Simulation summary

| Formula | Symmetry | System | experiment | Theory | Remark | Result |
|---|---|---|---|---|---|---|
| Ga2NP | P3m1, #156 | P3m1 order with 38% unlike pairs | - | MS2 | doubtful: it includes the strain energy of another functional's geometry | relative energy taking the P3m1 atomic ordering with 25% unlike-species pairs as zero 10.65 meV per atom |
| Ba3Nb2SnO9 | P4/mmm, #123 | at 4 GPa | - | r²SCAN | - | density of electronic states g(E) within roughly 0.4 eV on either side of the Fermi level 0.174 states/eV per atom |
| fluorite-type PtAl2 | Fm-3m, #225 | +2% biaxial strain in the (001) plane, other dimensions held | - | GGA-PBEsol | - | density of electronic states g(E) within roughly 0.2 eV on either side of the Fermi level 0.406 states/eV per atom; mean Fermi speed 9.704 10⁵ m/s; strain energy 12.25 meV per atom; average in-plane stress (σ_xx + σ_yy)/2 (tensile > 0) 5.449 GPa |
| GaS | R-3m, #166 | +2.4% biaxial strain in the (0001) plane, other dimensions held | - | r2SCAN+rVV10 | - | min. optical phonon freq. at Γ (imag. as negative) 74.79 cm-1 |
| As2Se3 | - | 2D sheet, +2.4% uniaxial strain along a shortest lattice vector, other dimensions held | - | DFT-LDA | - | mean nearest-neighbor separation 2.507 Å; out-of-plane distance between the outermost atoms 5.569 Å; shortest Se–neighbor distance in the first coordination shell 2.418 Å; distance from selenium to the furthest atom in its first coordination sphere 2.987 Å |
| ordered Al0.5In0.5N | P3m1, #156 | - | Al0.5In0.5N (alloy, wurtzite, P63mc): optical gap = 2.56 eV (film, sputtered on sapphire, degenerate n-type 10^20-10^21 cm-3, Burstein-Moss shifted) | GW (G0W0 from PBE) | - | calculated direct gap E_g,dir 1.863 eV |
| CdSiCS | P3m1, #156 | -1.5% uniaxial strain along [0001] | - | GGA-PBE | - | electron band mass 0.32 m_0 |
| TaNb4N5 | Amm2 | +1.6% biaxial strain in the (001) plane, other dimensions held | - | PET-MAD-S 1.6 (machine-learned potential) | - | strain energy 12.16 meV per atom; average in-plane stress (σ_xx + σ_yy)/2 (tensile > 0) 10.96 GPa |
| ordered Sc0.5Al0.5N | R-3m, #166 | - | - | r²SCAN | - | calculated electronic band gap 1.14 eV |
| BaCaTi2O6 | P4/mmm, #123 | +0.75% biaxial strain in the (001) plane | - | GGA-PBEsol | - | relative change in the (001) interplanar spacing -0.455 % |
| WMo3S6Se2 | Pm, #6 | - | - | GFN1-xTB (tight binding) | doubtful: it relaxed to a cell whose proportions differ from the given one's by over 8% | bulk elastic modulus 54 GPa |
| TiB | Pnma, #62 | +1% biaxial strain in the (100) plane | unstrained TiB (Pnma): volume = 10.67 Å³/atom (diffraction) | CHGNet 0.3.0 (machine-learned potential) | - | mean atomic volume 10.8 Å³/atom |
| CdMnPI | Cm, #8 | +1% biaxial strain in the (001) plane | - | GGA-PBEsol | - | cell length a 6.691 Å; b 3.982 Å; ρ 5.620 g cm⁻³; mean nearest-neighbor separation 2.491 Å; shortest P–neighbor distance in the first coordination shell 2.332 Å; distance from phosphorus to the furthest atom in its first coordination sphere 2.597 Å |
| TaCu | P-6m2, #187 | - | - | GGA-PBEsol | - | calculated electronic band gap 0.00 eV |
| rhombohedral LaGaO3 | R-3c | +1.5% uniaxial strain along [0001], other dimensions held | - | GGA-PBE | - | strain energy 2.363 meV per atom; σ (uniaxial, tension positive) 4.040 GPa |
| wurtzite ZnO | P63mc | -1% uniaxial strain along [1-100] | ZnO (P63mc): highest zone-centre phonon = 552 cm⁻¹ (the silent B1 mode, at 10 K, by inelastic neutron scattering, on a single crystal) | SevenNet-l3i5 (machine-learned potential) | without LO-TO splitting | ω_max(Γ) 514 cm-1 |
| BiSbSeTe2 | P21/m | - | - | PBE+D3(BJ) | - | mean atomic volume 30.8 Å³/atom |
| Ce2RuAlO6 | P4/mmm, #123 | - | - | GGA-PBEsol | - | enthalpy of formation -2.58 eV per atom |
| β-InSe | - | -4.5% biaxial strain in the (0001) plane, other dimensions held | unstrained InSe (P63/mmc): band gap = 1.28 eV | PBE+D3(BJ) | - | calculated direct gap E_g,dir 1.003 eV |
| Mg2MnVF10 | P21/c | - | - | PBE+U | - | cell length a 7.757 Å; b 6.116 Å; cell length c 8.558 Å; angle between the a and c axes of the conventional cell 116.2 degrees |
| L12 TiPt3 | Pm-3m, #221 | on the lattice of TiAl3 | - | GGA-PBEsol | - | Hill shear modulus 107.8 GPa; isotropic Young's modulus in the Voigt–Reuss–Hill (VRH) scheme 277.7 GPa; elastic constant C11 324.4 GPa; elastic constant C12 166.0 GPa; elastic constant C44 132.5 GPa; Poisson's ratio (Voigt–Reuss–Hill average) 0.288 |
| In3AlO6 | Cm | - | - | GGA-PBE | - | ρ 5.814 g cm⁻³; mean nearest-neighbor separation 1.973 Å; cell length a 13.24 Å; b 3.313 Å; cell length c 6.161 Å; angle between the a and c axes of the conventional cell 99.05 degrees |
| TiSSe | - | 2D sheet, +2.4% uniaxial strain in its plane, at right angles to a shortest lattice vector | - | revPBE | - | strain energy 4.138 meV per atom; uniaxial membrane stress (negative in compression) 1.519 N/m |
| ordered SnS0.5Se0.5 | - | 2D sheet | - | RPBE | doubtful | EA 3.03 eV |